Formula & Space group & System & Method & Average volume per atom [Å^3/atom] & experiment \\
\hline
double perovskite AgScCs2Br6 & - & - & DFT (r2SCAN) & 33.5 & - \\
GeCO4 & I-4 & - & vdW-DF-cx & 10.8 & - \\
Ni3CuAl6 & P3m1 & - & DFT-PBEsol & 13.7 & - \\
HgMgCa2P4 & I-4m2 & - & MACE-MPA-0 (machine-learned potential) & 21.1 & - \\
Ir7Y4Si6 & Im-3m & - & DFT (r2SCAN) & 16.6 & - \\
MgCaRb2Sb2 & P-4m2 & - & DFT-PBEsol & 36.3 & - \\
Cr2OSBr2 & Pmmn & at 1 gigapascals & rVV10 & 19.9 & - \\
Cu4BeS5 & R3m & (11-20) plane strained biaxially by -1% & DFT (r2SCAN) & 16.5 & - \\
CoGeF4 & C2/c & - & PET-OMat-S (machine-learned potential) & 13.3 & - \\
SrRuO3 & P21/m & - & rSCAN & 12.5 & SrRuO3 (Pnma): volume 12.08 Å³/atom (diffraction) \\
BaKTeF & P4/nmm & - & PET-MAD-S 1.6+D3(BJ) (machine-learned potential) & 30.2 & - \\
Ga2Al2Cr3 & Cmmm & - & DFT-PBEsol & 13.6 & - \\